Simulation summary

Q: What does HSE06 give for VNiAs (P-62m) (remark: doubtful: the average over energy may be far from the value at the Fermi level itself, and can even change the other way)?
A: The density of states within about 0.2 eV of the Fermi energy is 0.440 states/eV per atom.

Task: estimate the r²SCAN result for magnesium sulfide (#160).
Answer: cell volume per atom 22.6 Å³ per atom
Experiment gives MgS (Fm-3m) a volume of 17.61 Å³/atom (diffraction).